| formula | space group | system | functional | remark | electron effective mass m* [m₀] | lab value |
|---|---|---|---|---|---|---|
| Zn2HgCaS4 | P3m1 | - | DFT (PBE) | - | 0.16 | - |
| alpha-quartz SiO2 | - | biaxially strained by -1% in the (0001) plane | DFT (r2SCAN) | - | 0.49 | SiO2 (amorphous): electron mass 0.5 m_e (film, tunnelling effective mass, thermally grown thin oxide, Fowler-Nordheim tunnelling) |
| Zr5MgBa4O15 | Cmmm | - | r2SCAN+rVV10 | - | 0.88 | - |
| TaK3O8 | I-42m | (001) plane strained biaxially by +1.5%, remaining dimensions unchanged | r2SCAN+D3(BJ)-ATM | - | 1.47 | - |
| gamma-Mg2SiO4 | - | [110] axis strained uniaxially by -2.4% | DFT-LDA | - | 0.40 | - |
| cubic perovskite TaKO3 | - | [111] axis strained uniaxially by -4.5% | DFT (PBEsol) | doubtful: the result may have an error that comes from the set-up or the analysis | 0.39 | unstrained TaKO3 (perovskite, Pm-3m): electron mass 0.8 m_e (density-of-states, Seebeck coefficient) |
| ScLiAg2Cl6 | Fm-3m | - | DFT (PBE) | - | 0.37 | - |
| InGa2Al3N6 | P3m1 | - | RPBE | - | 0.23 | - |
| SnGe3Se4 | Pm | [010] axis strained uniaxially by -3.6% | DFT-LDA | doubtful: the result may have an error that comes from the set-up or the analysis | 0.46 | - |
| Zn2Mg5O7 | R-3m | -2.25% strain along the [11-20] axis, no transverse cell relaxation | DFT (PBEsol) | - | 0.34 | - |
| ScGaO3 | R32 | - | DFT (r2SCAN) | - | 0.48 | - |
| MnTe | Cmc2_1 | +1.5% strain along the [010] axis, no transverse cell relaxation | vdW-DF2 | doubtful: the k-points may have missed a band edge, or a crossing of bands | 2.02 | - |
| MoBaS4 | I4_1/a | -3% strain along the [001] axis, no transverse cell relaxation | DFT (r2SCAN) | - | 1.24 | - |
| rutile HfO2 | - | +3% strain along the [110] axis, no transverse cell relaxation | DFT (PBE) | - | 0.73 | - |
| Pb3HfTi2O9 | P4/mmm | - | PBE+U | - | 0.97 | - |
| AlGa6P2As5 | R3m | - | DFT (r2SCAN) | - | 0.10 | - |
| ScInN2 | P3m1 | - | DFT (PBE) | - | 0.21 | - |
| α-Si3N4 | - | biaxially strained by -1.5% in the (11-20) plane | GFN1-xTB (tight binding) | - | 0.84 | Si3N4 (amorphous): electron mass 0.5 m_e (film, approximate value) |
| ScLiCs2Cl6 | R-3m | - | DFT (PBE) | doubtful | 3.60 | - |
| HfSnSc2O6 | R-3 | under 3 GPa | DFT (PBEsol) | - | 0.88 | - |
| AlGa2ScO6 | P-6m2 | - | r2SCAN+rVV10 | - | 0.30 | - |
| matlockite-type BaFCl | P4/nmm | under 2 GPa | DFT (PBE) | - | 0.55 | - |
| TiO2 | Fd-3m | biaxially strained by -1.5% in the (110) plane | DFT (PBE) | - | 0.91 | unstrained TiO2 (anatase, I41/amd): electron mass 1 m_e (approximate) |
| GaAlCu2O4 | P-3m1 | biaxially strained by -2.4% in the (10-10) plane | DFT (PBE) | - | 0.57 | - |
| MgO | Fm-3m | +0.75% uniaxial strain along [110] | DFT (PBE) | - | 0.34 | - |
| Nb2LiKO6 | R3 | at the lattice parameters of LiAgNb2O6 | WC | - | 2.19 | - |
| NbBiSr2O6 | Amm2 | - | WC | - | 2.78 | - |
| AuNaBr2 | R-3m | - | SCAN | - | 0.27 | - |
| cubic SrTiO3 | Pm-3m | -2% uniaxial strain along [110] | PW91 | - | 0.56 | SrTiO3 (Pm-3m): electron mass 1.5 mₑ (a cyclotron mass, at a low temperature, by quantum oscillations, on electron-doped single crystals) |
| Zn3Cd3Mg2O8 | P3m1 | +2.4% strain along the [0001] axis, no transverse cell relaxation | DFT-LDA | - | 0.13 | - |
| InGaAlAs3 | Cm | - | DFT (PBEsol) | - | 0.04 | - |
| h-BN | P63/mmc | +1% uniaxial strain along [11-20] | DFT-LDA | - | 0.52 | - |